Calculated properties

DFT-r2SCAN gives La3PTe2 [C2/m] a formation energy of -1.89 eV/atom.
DFT-r2SCAN predicts that FeB [Cmcm] has a largest atomic moment of 2.00 μB, a magnetisation of 1.39 T, a size of the spin polarisation at Fermi level of 48 % and a lead of parallel spins over the best other order of 40 meV per magnetic atom. Experimentally, FeB (Pnma) has an ordered moment of 1.1 μB (for Fe, 4 K, magnetisation) and a saturation moment per atom of 0.56 μB (extrapolated to 0 K).
DFT-r2SCAN predicts that Sc4AsSe3 [Pm-3m, cubic] has a spread of the superconducting gap over the Fermi surface in r2SCAN of 78 %, a coherence length without defects in r2SCAN of 378 nm, a London penetration depth without defects in r2SCAN of 47 nm, a product of λ and the phonons' mean square energy in r2SCAN of 184 meV² and a logarithmic mean energy of the phonons that couple in r2SCAN of 17.1 meV.
DFT-HSE06 gives SrIn2P2 [P63/mmc] a magnetic moment of 0.00 μB/atom.